Calculated properties

| crystal | symmetry | case | theory | remark | result | experimental value |
|---|---|---|---|---|---|---|
| beta-TeO2 | Pbca | - | RS-DDH | - | calculated minimum vertical band gap 3.864 eV | optical gap 3.7 eV (optical absorption) |
| GeNH6F | R3m | - | TASK | - | calculated minimum vertical band gap 7.001 eV | - |
| Ti5Co4Ag | P4/mmm | - | EAM (force field) | doubtful: it relaxed to a cell whose proportions differ from the given one's by over 8% | GH 39.71 GPa; Hill Young's modulus EH 108.0 GPa; C11 174.6 GPa; C12 84.95 GPa; C13 124.2 GPa; C33 145.0 GPa | - |
| HfNb2In | P4/mmm | - | DFT (r2SCAN) | - | V/N 20 Å³/atom | - |
| Ni2CoCuSn4 | P-3m1 | - | MACE-MPA-0 (machine-learned potential) | - | V/N 18 Å³/atom | - |
| PdNi2Si2 | I4/mmm | 4 GPa | DFT (PBEsol) | - | optical reflectance for 589 nm light 59.10 %; real part of the complex refractive index at 589 nm 2.948; imaginary part of the refractive index at 589 nm 3.639; real part of the complex refractive index at 193 nm 1.724; imaginary part of the refractive index at 193 nm 2.097 | - |
| ordered Ni3Zn0.5Cd0.5 | P-6m2 | - | DFT (r2SCAN) | - | net magnetization 0.4 μB per atom | - |
| TiSe2 | R3m | 0.5 GPa | PBEsol+DMFT | - | largest long-lived d-shell local moment in the paramagnetic state 0.068 μ_B; maximum instantaneous local moment of a d shell 1.474 μ_B; quasiparticle mass enhancement 1.097 | - |